When Ta2TiMoSi4 in Pmm2 is calculated with hybrid DFT (HSE06), the calculated band gap is 0.00 eV.

When Zr4N in No. 221 is calculated with hybrid DFT (HSE06) (remark: doubtful: it includes the strain energy of another functional's geometry), the formation energy is -0.75 eV per atom.

When In4GaAs4Sb in No. 160 is calculated with DFT (r2SCAN), the volume is 28.6 Å³ per atom.

When Sc2Co in I4/mcm (on the lattice of Nb2Co) is calculated with DFT-LDA, the density of states within about 0.2 eV of the Fermi level is 1.257 states/eV per atom.

When YPdCdGe2 in No. 119 is calculated with hybrid DFT (HSE06), the calculated band gap is 0.00 eV.

We ran hybrid DFT (HSE06) on CsZnAs in P-6m2 and found that its density is 4.864 g/cm³, its mean distance to the nearest neighbour is 2.927 Å, its lattice constant a is 4.276 Å, its lattice constant c is 5.891 Å and its mean distance from the Cs site to its 12 nearest neighbours is 3.843 Å.

We ran DFT (PBEsol) on Rb2BiSbO4 in No. 5 and found that its lowest optical phonon at the zone centre (negative if imaginary) is 53.47 cm⁻¹, its mean electronic relative permittivity is 3.925 and its long-wavelength refractive index (mean over directions) is 1.981.

When SrCaSe6 in No. 81 is calculated with DFT-LDA, the calculated smallest direct gap is 1.096 eV.

When BaAs3 in No. 12 is calculated with DFT (PBEsol), the lowest optical phonon at the zone centre (negative if imaginary) is 42.82 cm⁻¹.

We ran DFT (PBEsol) on Al3P2Sb in No. 115 (remark: doubtful) and found that its lattice thermal conductivity along the c axis at 300 K is 9.436 W/(m K).

Experimentally, Sn2OF2 (C2/m) has a volume of 18.87 Å³/atom (diffraction). When Sn2OF2 in C2/m is calculated with rVV10, the volume is 18.9 Å³ per atom.

When Ba2LuFeO6 in No. 225 is calculated with DFT (PBEsol) (remark: not the ground state), the bulk modulus is 155 GPa.

When PbGe2 in No. 164 is calculated with DFT (r2SCAN), the density of states within about 0.2 eV of the Fermi level is 0.125 states/eV per atom.

We ran evGW0@r2SCAN on Y2In2GaN5 in R-3m (-1.5% biaxial strain in the (10-10) plane) and found that its calculated band gap is 2.10 eV.

We ran hybrid DFT (HSE06) on CuAg2Pd in No. 139 and found that its density of states within about 0.2 eV of the Fermi level is 0.239 states/eV per atom, its shear modulus (Hill average) is 33.94 GPa, its Young's modulus (Hill average) is 92.64 GPa, its elastic constant C11 is 134.6 GPa, its elastic constant C12 is 104.3 GPa and its elastic constant C13 is 102.0 GPa.

We ran DFT (r2SCAN) on NaAlVO4 in No. 82 and found that its largest spin moment on one atom is 0.779 μB.